Ce4Pd10In21 (C2/m): calculated and measured properties

### Volume
| source | value | notes |
|---|---|---|
| measured | 21.08 Å³/atom | diffraction |
| DFT-r2SCAN | 21.54 Å³/atom | calculated |